formula; symmetry; case; method; result; expt.
Li2AlCrO4; R-3m, no. 166; double counting: following, kelvin: 600; PBEsol+DMFT at 600 K, paramagnetic; "DMFT bandgap Eg in the PM phase 2.3 eV; largest screened local moment along one axis from paramagnetic DMFT 2.9 μ_B; largest single-axis instantaneous local moment from dynamical mean-field theory 3.02 μ_B"; -
zinc-blende MnS; -; -; r2SCAN+rVV10; "largest atom-resolved magnetic moment 4.09 μ_B; volume magnetization μ0M 0.00 T; magnetic energy difference ΔE = E_other − EFM (lowest-energy other order) -210 meV per magnetic atom"; ordered moment = 5 μB (β, for Mn, 4.7 K)
Rh2MnSi; Fm-3m, no. 225; -; r²SCAN; magnetic moment per atom 1.25 μB per atom; -
tiemannite (HgSe); -; -; r²SCAN; "rigidity modulus 14 GPa; E-modulus 37 GPa"; shear modulus = 14.8 GPa (isotropic average of measured elastic constants)